{"compound": "cubic AlRuLa₂O₆", "space_group": "Fm3̄m, No. 225", "method": "PBEsol", "calculated density [g/cm^3]": 7.354, "nearest-neighbor distance averaged over all atoms [Å]": 2.041, "cell parameter a [Å]": 7.682, "average Ru-site bond length (6 nearest neighbors) [Å]": 1.985}
{"compound": "trigonal Al₃Zn₉V₂", "space_group": "P3̄m1, No. 164", "method": "PBE", "volume per atom [Å^3/atom]": 16}
{"compound": "K2NiF4-type barium orthostannate", "method": "rigid-ion Morse (force field)", "volume per atom [Å^3/atom]": 16, "expt.": "volume 16.17 Å³/atom (diffraction)"}
{"compound": "rock-salt cesium chloride", "method": "PBE0@PBE", "calculated bandgap [eV]": 6.9, "expt.": "CsCl (Pm-3m): band gap 8.3 eV"}